Simulation summary

## Sn2Rh (space group I4/mcm)
r2SCAN+D3 results
formation energy: -0.40 eV/atom

## CePt2 (space group Fd-3m)
RPBE results
lattice constant a: 7.827 Å
lab value: a = 7.725 Å (C15)

## cementite-type Pd3Si
PBE0 results
formation energy: -0.77 eV/atom
lab value: formation enthalpy = -253 kJ/mol (298 K)

## nickel sulfate (NiSO4) (space group Cmcm)
revPBE results
remark: in its own antiferromagnetic order
net magnetic moment: 0.00 μB/atom

## A15 AlMo3
HSE06 results
formation energy: -0.25 eV/atom

## Li2WO4 (space group R-3)
r2SCAN+rVV10, corrected for spin-orbit coupling results
formation energy: -2.42 eV/atom
lab value: formation enthalpy = -1604 kJ/mol (trigonal)

## potassium magnesium carbonate (K2Mg(CO3)2) (space group R-3m)
AM05 results
isotropic shear modulus: 26.6 GPa
isotropic Young's modulus: 67.5 GPa
isotropic Poisson's ratio: 0.269
elastic constant C11: 150 GPa
elastic constant C12: 46.9 GPa
elastic constant C13: 19.1 GPa

## Th3P4-type La3Te4
HSE06 results
Debye temperature: 189 K
lab value: Debye temperature = 205 K (calorimetric, low-temperature heat capacity)

## monazite cerium phosphate
PBE0 results
bulk modulus: 115 GPa
lab value: bulk modulus = 121 GPa (polycrystal)

## ordered In0.5Al0.5P (space group I-42d), on the r2SCAN structure
G0W0@PBE results
calculated least direct gap: 2.41 eV
lab value: In0.5Al0.5P (alloy, F-43m): smallest direct gap = 2.69 eV (film, 5 K)

## double perovskite WCoBa2O6
HSEsol results
formation energy: -2.63 eV/atom

## CTGS (Ca3Ga3TaSi2O14) (space group P321)
rev-vdW-DF2 results
isotropic shear modulus: 37.1 GPa
isotropic Young's modulus: 99.7 GPa
isotropic Poisson's ratio: 0.344
elastic constant C11: 151 GPa
elastic constant C12: 74.1 GPa
elastic constant C13: 76.5 GPa
lab value: C11 = 152 GPa (langasite type, single crystal, 298 K, resonance-antiresonance), C12 = 83.15 GPa (4.2 K, ultrasonic pulse-echo), C13 = 85.5 GPa (impedance and pulse-echo)

## rock-salt lithium bromide
BEEF-vdW results
isotropic shear modulus: 16.9 GPa
isotropic Young's modulus: 41.9 GPa
isotropic Poisson's ratio: 0.239
elastic constant C11: 43.8 GPa
elastic constant C12: 18.2 GPa
elastic constant C13: 18.2 GPa
lab value: shear modulus = 14.7 GPa (rock salt, 300 K, Hill average of single-crystal elastic constants, ultrasonic pulse), Young's modulus = 37.67 GPa (NaCl structure, polycrystal, 298 K, Voigt-Reuss-Hill average of single-crystal constants, from single-crystal elastic constants), Poisson's ratio = 0.255 (NaCl structure, polycrystal, 298 K, Voigt-Reuss-Hill average of single-crystal constants, from single-crystal elastic constants), C11 = 39.29 GPa (B1, single crystal, 298 K, adiabatic), C12 = 18.7 GPa (295 K)

## C15 CaAl2 (space group Fd-3m)
PBE results
volume: 21.4 Å³/atom
lab value: volume = 21.49 Å³/atom (diffraction)

## NaScSe2O6 (space group Pnma)
rVV10 results
volume: 14.6 Å³/atom
lab value: volume = 14.24 Å³/atom (298 K, diffraction)

## CuAl2-type diiron boride
revTPSS results
lattice constant a: 5.005 Å
lattice constant c: 4.191 Å
lab value: a = 5.1, c = 4.24 Å (CuAl2 type (C16))

## Tl3AsS4 fangite
r2SCAN+D4 results
lattice constant a: 8.972 Å
lattice constant b: 10.883 Å
lattice constant c: 9.178 Å
lab value: a = 8.894, b = 10.855, c = 9.079 Å (diffraction, on the paper's own axes)

## rock-salt thorium mononitride (space group Fm-3m)
LDA results
formation energy: -1.85 eV/atom
lab value: formation enthalpy = -378.7 kJ/mol (cubic, 298 K)

## K2CaC2O6 (space group R-3m)
PBEsol, at 300 K with vibrations, on the crystal relaxed again in that results
volume: 14.0 Å³/atom
lab value: volume = 13.83 Å³/atom (diffraction)

## molybdenum tribromide (MoBr3) (space group Pmmn)
r2SCAN+rVV10 results
lattice constant a: 6.124 Å
lattice constant b: 11.392 Å
lattice constant c: 6.577 Å
lab value: a = 6.077, b = 11.442, c = 6.605 Å (298 K, diffraction, on the paper's own axes)

## Mo5Ge3 (space group P6_3/mcm)
LAK results
volume: 15.8 Å³/atom

## ScSI (space group Pmmn)
r2SCAN+rVV10 results
formation energy: -1.88 eV/atom

## Cu2Mg (space group Fd-3m)
optB88-vdW results
lattice constant a: 7.030 Å
lab value: a = 7.048 Å (C15)

## permingeatite (Cu3SbSe4)
revPBE results
elastic constant C33: 68.9 GPa
elastic constant C44: 26.8 GPa
elastic constant C66: 25.1 GPa

## pyrite-type platinum diantimonide
rev-vdW-DF2 results
isotropic shear modulus: 57.3 GPa
isotropic Young's modulus: 146 GPa
isotropic Poisson's ratio: 0.275
elastic constant C11: 217 GPa
elastic constant C12: 54.1 GPa
elastic constant C13: 54.1 GPa
lab value: C11 = 260 GPa (pyrite, single crystal, 298 K, ultrasonic pulse-echo), C12 = 68 GPa (pyrite, single crystal, 298 K, ultrasonic pulse-echo)

## rock-salt lithium fluoride, on the r2SCAN structure
HSE06 results
remark: on the structure from r²SCAN, of the electrons alone, at long wavelengths
refractive index: 1.40
birefringence: 0.000
lab value: refractive index = 1.392 (single crystal, average index)

## Heusler MnRu2Ge
r²SCAN results
remark: in its own antiferromagnetic order
net magnetic moment: 0.00 μB/atom

## zircon-type ZrSiO4
vdW-DF3-opt2 results
bulk modulus: 218 GPa
lab value: bulk modulus = 227.9 GPa (zircon, single crystal, 298 K, adiabatic, nonmetamict)

## Gd211 (BaGd2CuO5) (space group Pnma)
PBE0 results
lattice constant a: 12.284 Å
lattice constant b: 5.714 Å
lattice constant c: 7.254 Å
lab value: a = 12.321, b = 5.724, c = 7.226 Å (diffraction, on the paper's own axes)

## Tl3VS4 (space group I-43m)
revTPSS results
lattice constant a: 7.528 Å
lab value: a = 7.497 Å (cubic)

## Re3B (space group Cmcm)
r2SCAN+D4 results
remark: from a calculation that gave no moduli
elastic constant C11: 630 GPa
elastic constant C12: 284 GPa
elastic constant C13: 282 GPa
elastic constant C33: 607 GPa
elastic constant C44: -16.0 GPa
elastic constant C66: 246 GPa

## scheelite-type PbWO4 (space group I41/a)
SCAN results
calculated least direct gap: 3.79 eV
lab value: optical gap = 4.2 eV (room-temperature reflectance maximum)